Computed values

With r2SCAN+SOC, we obtain for orthorhombic Hf2V2C3N (space group Pmmm, no. 47) a calculated electronic band gap of 0.00 eV.
Calculations on tetragonal InGaAl2N4 (space group I-42m, no. 121) (biaxial ε_∥ = -2.4%, (001) plane) with HSE yield a calculated electronic band gap of 3.21 eV.
With r2SCANh, we obtain for monoclinic YAgSe2 (space group C2, no. 5) (fixed YAgS2 cell) a calculated electronic band gap of 1.49 eV.
Calculations on hexagonal Ti4SeS (space group P-6m2, no. 187) (fixed Hf4SeS cell) with PBEsol+SOC yield a calculated electronic band gap of 0.00 eV.
Calculations on GaAs with B1WC yield a calculated electronic band gap of 1.37 eV. In experiments on GaAs (F-43m), the band gap is 1.43 eV (bulk).
Calculations on Nb2SO3 (space group Pm) with PBEsol+DMFT yield a calculated electronic band gap of 0.00 eV.
With r²SCAN, we obtain for rhombohedral KNa2Au3SbP (space group R3m, no. 160) a calculated electronic band gap of 0.43 eV.
Calculations on monoclinic Rb2HgBr3Cl (space group Cm, no. 8) with HSE yield a calculated electronic band gap of 3.21 eV.
With HSE, we obtain for tetragonal Cs2TaOBr4Cl (space group I4mm, no. 107) a calculated electronic band gap of 3.24 eV.
With HSE, we obtain for delafossite ScCuO2 (space group R-3m, no. 166) (uniaxial [1-100] strain of -0.8%) a calculated electronic band gap of 3.58 eV. Experiment gives unstrained ScCuO2 (3-layer polytype, R-3m) an optical gap of 3.88 eV (powder, UV-vis absorption spectra).
With HSE06+D3(BJ), we obtain for trigonal HfMoS3Te (space group P3m1, no. 156) (3 GPa) a calculated electronic band gap of 0.00 eV.
With GGA-PBEsol, we obtain for tetragonal PbTiO3 (space group P4mm, no. 99) (biaxial ε_∥ = -1%, (110) plane) a calculated electronic band gap of 1.66 eV.
With HSE, we obtain for monoclinic Ca2LaTaO6 (space group C2/m, no. 12) (under +1.12% shear between [100] and [010]) a calculated electronic band gap of 4.66 eV.
Calculations on cubic CuTeF6 (space group Fm-3m, no. 225) with HSEsol yield a calculated electronic band gap of 0.00 eV.
With HSEsol, we obtain for β-Sn (space group I41/amd) (+2.4% biaxial strain in the (100) plane) a calculated electronic band gap of 0.00 eV. In experiments on unstrained Sn (I41/amd), the band gap is 0 eV (a metal, no gap).
With HSE12s, we obtain for tetragonal Sr2AlO4 (space group I4/mmm, no. 139) a calculated electronic band gap of 0.00 eV.